First-principles data

* FeNiCl₄ (C2/m, monoclinic), +1.6% uniaxial strain along [010], other dimensions held: rev-vdW-DF2 largest spin moment on one atom 3.549 μB, energy relative to the unstrained cell 0.867 meV/atom, uniaxial stress, positive in tension 1.271 GPa
* YSc₆InN₈ (C2/m, monoclinic): PET-MAD-S 1.6 (machine-learned potential) formation energy -1.9 eV/atom
* ZrSi3O8 (P2/m): DFT (PBEsol) formation energy -2.8 eV/atom
* MgBe₂P₂ (P-3m1, trigonal): CHGNet 0.3.0 (machine-learned potential) volume 14 Å³/atom
* WMoSi4 (Cmmm), -1.5% biaxial strain in the (100) plane: PET-OMAD-S (machine-learned potential) energy relative to the unstrained cell 10.31 meV/atom, mean in-plane stress, positive in tension -8.604 GPa
* Li₂O (lithium oxide) (Fm-3m, cubic), +2.4% biaxial strain in the (001) plane: SevenNet-l3i5 (machine-learned potential) volume 9 Å³/atom [measured: unstrained Li2O (Fm-3m): volume = 8.23 Å³/atom (diffraction)]
* NaLiLu2O4 (I-4m2): MACE-MPA-0 (machine-learned potential) lowest optical phonon at the zone centre (negative if imaginary) 96.40 cm⁻¹
* SnGe2O6 (C2), -2% biaxial strain in the (010) plane: PBE0@PBE calculated smallest direct gap 5.056 eV
* InNa₂AgO₂ (I4mm, tetragonal): DFT (PBEsol) density 4.936 g/cm³, mean distance to the nearest neighbour 2.119 Å, lattice constant a 4.521 Å, lattice constant c 9.895 Å, mean distance from the In site to its first shell of neighbours 2.140 Å
* ordered PbS₀.₅Te₀.₅ (P4/nmm, tetragonal), at 3 GPa: r2SCAN+rVV10 calculated band gap 0.4 eV
* ZrTaSi4 (Amm2): DFT (PBEsol) density 6.875 g/cm³, mean distance to the nearest neighbour 2.544 Å, lattice constant a 3.630 Å, lattice constant b 3.614 Å, lattice constant c 14.15 Å, mean distance from the Ta site to its 10 nearest neighbours 2.706 Å
* ZnIn₂P₂Br₂ (R3m, rhombohedral): rVV10 calculated band gap 0.0 eV